First-principles data

α-GeSe, freestanding sheet, layer number N = 1 | HSE06@PBE | calculated smallest direct gap: 1.488 eV [observed: GeSe (Pnma): smallest direct gap 1.52 eV (nanostructure, 4 layers, diffuse reflectance)]
zinc-blende GaSb | rSCAN | calculated smallest direct gap: 0.366 eV [observed: band gap 0.7 eV (ZnS type, 298 K)]
CdPbO2 in P4mm, sheet, 4 layers | LDA | calculated smallest direct gap: 1.370 eV
YSc2InN4 in I-4m2, (100) surface, 11.5 Å film | LDA | calculated smallest direct gap: 0.957 eV
RbPbI3 in Pnma, (010) surface, 7.1 Å film | GGA-PBEsol | calculated smallest direct gap: 2.744 eV
tetragonal Ge in P4_32_12, (001) surface, 7.0 Å film with H-terminated surfaces | HSE06@PBE | calculated smallest direct gap: 2.220 eV
Sc3GaN4 in I4/mmm | HSE | calculated smallest direct gap: 1.657 eV
InGa2AsSb2 in P3m1, (11-20) surface, 6.5 Å film | PBE+D4 (remark: doubtful: the gap is so narrow that the bands may be crossed or inverted) | calculated smallest direct gap: 0.487 eV
orthorhombic tridymite (SiO2) in C222_1, (110) surface, film thickness 13.1 Å | HSE06@PBE | calculated smallest direct gap: 3.594 eV [observed: bulk SiO2 (P42/mnm): optical gap 8.75 eV (single crystal, 290 K, optical absorption threshold)]
orthorhombic Mo1 O6 W1 in Pmc2_1 | r²SCAN+rVV10 | calculated smallest direct gap: 2.613 eV
bronze-phase TiO2 | HSE | calculated smallest direct gap: 4.403 eV [observed: TiO2 (anatase, I41/amd): smallest direct gap 3.5 eV]
zinc-blende BeS, (110) surface, film thickness 15.5 Å | GGA-PBE | calculated smallest direct gap: 3.361 eV
ZB GaAs | HSE03 | calculated smallest direct gap: 1.112 eV [observed: band gap 1.43 eV (zincblende)]
orthorhombic Al2 Ga1 P3 in Imm2 | GGA-PBEsol | calculated smallest direct gap: 1.782 eV
monoclinic Bi3 Sb1 Te6 in Cm | PBE+D3(BJ) (remark: doubtful: the gap is so narrow that the bands may be crossed or inverted) | calculated smallest direct gap: 0.138 eV
zinc-blende CdS, (110) surface, film thickness 8.3 Å | HSEsol | calculated smallest direct gap: 2.563 eV [observed: bulk CdS (sphalerite, F-43m): band gap 2.42 eV (298 K)]
orthorhombic Ag1 N1 O2 in Imm2, freestanding sheet, layer number N = 1 | HSE06@PBE | calculated smallest direct gap: 3.479 eV
InSe in R3m, sheet, 1 layer | LDA (VWN) | calculated smallest direct gap: 1.599 eV [observed: bulk InSe (rhombohedral, R3m): smallest direct gap 1.35 eV]
hexagonal diamond Si in P6_3/mmc, (0001) surface, 6.4 Å film with H-terminated surfaces | HSE06@PBE | calculated smallest direct gap: 2.389 eV [observed: bulk Si (diamond, Fd-3m): smallest direct gap 3.4 eV (approximate)]
rhombohedral Ag2 Br1 Cl1 in R-3m | HSE06@PBE | calculated smallest direct gap: 2.080 eV
Na4MgTe2Cl2 in I4/mmm, (100) surface, 8.8 Å film | HSEsol | calculated smallest direct gap: 2.300 eV
γ-LiAlO2, (001) surface, film thickness 7.8 Å | WC | calculated smallest direct gap: 3.700 eV
monoclinic Al1 As2 Ga2 P1 in Cm | HSE06@PBE | calculated smallest direct gap: 2.124 eV
InGa2Sb3 in I-4m2, (100) surface, 8.7 Å film | LDA | calculated smallest direct gap: 0.430 eV
AlN in P-6m2, sheet, 1 layer | GGA-PBE | calculated smallest direct gap: 3.624 eV [observed: AlN (F-43m): smallest direct gap 5.93 eV (film, spectroscopic ellipsometry)]
trigonal Mo1 Se1 Te1 in P-3m1, freestanding sheet, layer number N = 1 | HSE06@PBE | calculated smallest direct gap: 1.960 eV
monoclinic Hf1 O4 Ti1 in P2/c, (001) surface, film thickness 7.6 Å | GGA-PBE | calculated smallest direct gap: 2.477 eV
Ba3GaN3 in P63/m, (0001) surface, 14.2 Å film | GGA-PBEsol | calculated smallest direct gap: 0.648 eV
rhombohedral Ge1 Sb2 Se1 Te3 in R3m | r²SCAN+rVV10 | calculated smallest direct gap: 0.376 eV
orthorhombic Al2 As3 Ga1 in Imm2, (010) surface, film thickness 6.0 Å | HSE06@PBE | calculated smallest direct gap: 1.370 eV
tetragonal Cu2 Ge1 O4 in I-42m, (101) surface, film thickness 4.1 Å | BLYP | calculated smallest direct gap: 0.263 eV
monoclinic Sb4 Se3 Te3 in C2/m, freestanding sheet, layer number N = 1 | rev-vdW-DF2 | calculated smallest direct gap: 0.928 eV